Within r2SCAN meta-GGA, a neutral Nb vacancy in Nb5Ga4 (space group P63/mcm) (Nb-rich) is found to have a defect formation enthalpy ΔH_f of 1.8 eV. Within r2SCAN meta-GGA, a Niᵢ center in Co1 Si4 (space group I4/mmm) is found to have an E_bind (single Ni interstitial) of 0.96 eV, an effective volume of one added nickel atom of 4.7 Å^3 and a Δμ_tot of the cell upon incorporation of a single Ni atom of 0.00 Bohr magnetons. Within GGA-PBEsol, C6 Nb5 Ti1 (space group C2/m) is found to have a K_0 of 313 GPa. O4 Pb3 Sr1 (space group P6̄2c) was studied in r2SCAN meta-GGA, where its ion-clamped dielectric constant (r²SCAN) equals 5.48. Bi2 Mn1 Ti4 (space group I4/mcm) (elements: metals) was studied in r2SCAN meta-GGA, where its energy cost of the most favourable interchange of two atoms of different species equals 1.74 eV. As2 Cd1 (space group I4₁22) was studied in r2SCAN+rVV10, where its magnetization M equals 0.0 Bohr magnetons per atom. The (110) surface of GaAlSb2 (space group I-42d) was studied in r2SCAN meta-GGA (remark: on (110), next to Al and Sb), where its r2SCAN E_act for surface dissociation of H₂ (gas-phase initial state) equals 0.921 eV, its E_ads(dissociated H₂, adjacent fragments, r2SCAN) equals -0.06 eV and its transition-state (TS) energy for H₂ splitting at the r2SCAN level equals 0.92 eV. Within r2SCAN+rVV10, the (10-14) surface of La2SnTe (space group R-3m) is found to have a surface energy of 0.7 J m-2. B2 ScZn (space group Pm-3m) was studied in r2SCAN meta-GGA, where its ΔE_f equals -0.4 eV per atom. In the lab, it shows a formation enthalpy of -83 kJ/mol (298 K, high-temperature direct synthesis calorimetry). Ga1 O4 Ta1 (space group C2/m) was studied in r2SCAN meta-GGA, where its mean atomic volume equals 12 Å³/atom. Within r2SCAN+D4, Nb1 Ta1 Te4 (space group P1) is found to have a volumetric mass density of 8.05 g/cm^3, an energy above the convex hull of competing phases of 8 meV atom⁻¹ and a Fermi-level density of states of 0.37 per eV per atom. Er1 F6 Mo1 (space group Fm3̄m) was studied in r2SCAN+U, where its ΔE_f equals -3.6 eV per atom. Within r2SCAN meta-GGA, the (102) surface of alpha-Ta5Si3 (space group I4/mcm) is found to have a surface energy of 2.7 J m-2. Within r2SCAN meta-GGA, Al2 S5 Zn2 (space group C2) is found to have a mean atomic volume of 21 Å³/atom. Within r2SCAN meta-GGA, Ga7 O28 Si8 W1 (space group P1) (remark: the magnetic order is undecided) is found to have a magnetization M of 0.1 Bohr magnetons per atom. Within HSE06 hybrid DFT, O5 Ra2 W1 (space group P1) is found to have a ΔE_f of -2.5 eV per atom. Within RPA, on RPBE's structures, the (111) surface of Co7 Fe1 (space group Fm3̄m) (sites: 1) is found to have a RPA adsorption energy of H of -0.39 eV, a RPA adsorption energy of O of -0.20 eV and a hydrogen adsorption energy minus oxygen adsorption energy within the random-phase approximation (RPA) of -0.19 eV. The (111) surface of Al4 Co1 Mg1 (space group Cmcm) was studied in r2SCAN meta-GGA, where its surface energy equals 1.3 J m-2. PrPt2Zn4 (space group P42/mnm) was studied in r2SCAN meta-GGA, where its K_0 equals 115 GPa. Within r2SCAN meta-GGA, Ba1 Mg1 Sn2 (space group Pnma) is found to have a K_0 of 36 GPa. Within r2SCAN meta-GGA, the (110) surface of O3 Si1 V1 (space group C2/c) is found to have a molecular H₂ adsorption energy (DFT, r2SCAN) of -0.47 eV. Bi1 Ca1 Nd1 (space group I4/mmm) was studied in r2SCAN+rVV10, where its mean atomic volume equals 32 Å³/atom. Al1 Cd1 Hf4 In10 (space group P4mm) was studied in r2SCAN+rVV10, where its volumetric mass density equals 9.81 g/cm^3, its energy above the convex hull of competing phases equals 66 meV atom⁻¹, its crystal binding energy relative to isolated atoms equals 3.83 eV per atom and its Fermi-level density of states equals 0.26 per eV per atom. A Br_S center in S2 Te1 Zn3 (space group Cc) was studied in r2SCAN, against HSE06's band edges, where its defect donor level below the conduction band edge equals 0.15 eV, its energy of the defect's acceptor level (E_VBM = 0) equals 2.43 eV and its trap depth of the deepest defect level, relative to the nearest band edge equals 0.15 eV. Tb2FeSi2 (space group C2/m) was studied in r2SCAN meta-GGA, where its ΔE_f equals -0.7 eV per atom. ZnBeTe2 (space group P-4m2) was studied in HSE06 hybrid DFT, where its mean atomic volume equals 26 Å³/atom. Within r2SCAN meta-GGA, Pd6S (space group P4/mmm) is found to have a shear elastic modulus of 42 GPa and a Young's modulus of 116 GPa. Within r2SCAN+D4, Al1 Ge1 Po1 (space group R3̄m) is found to have a ΔE_f of -0.2 eV per atom. Within r2SCAN meta-GGA, Ba5 Pa3 Te12 (space group P6̄2m) is found to have a ΔE_f of -1.6 eV per atom. Within r2SCAN+U, a neutral O vacancy in ZnMnTi2O6 (space group R3) (O-rich) is found to have a defect formation enthalpy ΔH_f of 5.6 eV. La18 Ni12 O41 (space group Cm) was studied in r2SCAN meta-GGA, where its mean atomic volume equals 13 Å³/atom. Within r2SCAN meta-GGA, La2 O7 Pd2 (space group Fd3̄m) is found to have a K_0 of 178 GPa.